## KLaMn4P4 (space group P4/mmm)
r2SCAN meta-GGA results
formation energy from the elements: -0.89 eV/atom

## BaAs2 (space group Pc)
r2SCAN+rVV10 results
formation energy from the elements: -0.99 eV/atom

## Ba2UO5 (space group C2/c), nonmagnetic calculation
DFT (PBE) results
formation energy from the elements: -3.07 eV/atom

## As2O3 (space group Fdd2)
r2SCAN+rVV10 results
formation energy from the elements: -1.25 eV/atom
lab value: As2O3 (phase not stated): formation enthalpy = -654.82 kJ/mol (298 K)

## Tl2HgCl4 (space group P4/mmm)
r2SCAN+rVV10 results
formation energy from the elements: -0.99 eV/atom

## SrMgMn2Ge2 (space group P4/nmm)
r2SCAN meta-GGA results
formation energy from the elements: -0.41 eV/atom

## nitratine (sodium nitrate)
r2SCAN+rVV10 results
formation energy from the elements: -1.05 eV/atom
lab value: formation enthalpy = -466.5 kJ/mol (298 K)

## U2NiP2 (space group P63/mmc)
r2SCAN meta-GGA results
formation energy from the elements: -1.12 eV/atom

## LiThAgP2 (space group P3m1)
r2SCAN+rVV10 results
formation energy from the elements: -1.00 eV/atom

## ThHf2N2 (space group R-3m)
r2SCAN meta-GGA results
formation energy from the elements: -1.44 eV/atom

## CsSbS2 (space group Pbcn)
r2SCAN+rVV10 results
formation energy from the elements: -0.85 eV/atom

## LiMnScS3 (space group P6322)
r2SCAN+rVV10 results
formation energy from the elements: -1.68 eV/atom

## Lu2NpSc2Pt5 (space group Cmcm)
r2SCAN meta-GGA results
formation energy from the elements: -1.25 eV/atom

## Sc2PtIn8 (space group P4/mmm)
r2SCAN meta-GGA results
formation energy from the elements: -0.44 eV/atom

## Pa3Fe2 (space group R-3)
r2SCAN meta-GGA results
formation energy from the elements: 0.06 eV/atom

## tin monosulfide (space group P213)
DFT (PBE) results
formation energy from the elements: -0.42 eV/atom
lab value: SnS (Pnma): formation enthalpy = -100 kJ/mol

## LiCaGeSe3 (space group P-31m)
HSEsol results
formation energy from the elements: -1.24 eV/atom

## HgAuTeI (space group I212121)
r2SCAN+rVV10 results
formation energy from the elements: -0.14 eV/atom

## Cs2LiLuF6 (space group Fm-3m)
r2SCAN meta-GGA results
formation energy from the elements: -3.57 eV/atom

## tin disulfide (space group P-3m1)
DFT (PBE) results
formation energy from the elements: -0.39 eV/atom
lab value: formation enthalpy = -153 kJ/mol

## MnGa4O8 (space group C2/m)
r2SCAN+U results
formation energy from the elements: -2.09 eV/atom

## LaAgBi2 (space group P4/nmm)
r2SCAN+rVV10 results
formation energy from the elements: -0.70 eV/atom

## Ba2LaUO6 (space group Fm-3m)
r2SCAN+U results
formation energy from the elements: -3.46 eV/atom

## FeCoNiGe (space group Pmn21)
r2SCAN meta-GGA results
formation energy from the elements: -0.12 eV/atom

## BaCdThO4 (space group Cmc21)
r2SCAN meta-GGA results
formation energy from the elements: -2.83 eV/atom

## Ba2LaNbO6 (space group C2/m)
HSE06 hybrid DFT results
formation energy from the elements: -3.11 eV/atom

## MgNi2RuB2 (space group P6222), nonmagnetic calculation
r2SCAN meta-GGA results
formation energy from the elements: -0.33 eV/atom

## PtO2 (space group I41/amd), no spin
r2SCAN+rVV10 results
formation energy from the elements: -0.34 eV/atom
lab value: PtO2 (phase not stated): formation enthalpy = -134 kJ/mol (298 K)

## K2Mo5O15 (space group P21/m)
r2SCAN+rVV10 results
formation energy from the elements: -2.21 eV/atom

## Nb9C8S2 (space group P-6m2)
DFT (PBE) results
formation energy from the elements: -0.62 eV/atom

## TlSnS2 (space group C2/m)
r2SCAN meta-GGA results
formation energy from the elements: -0.44 eV/atom

## TiMoAl6 (space group P4/mmm)
r2SCAN meta-GGA results
formation energy from the elements: -0.40 eV/atom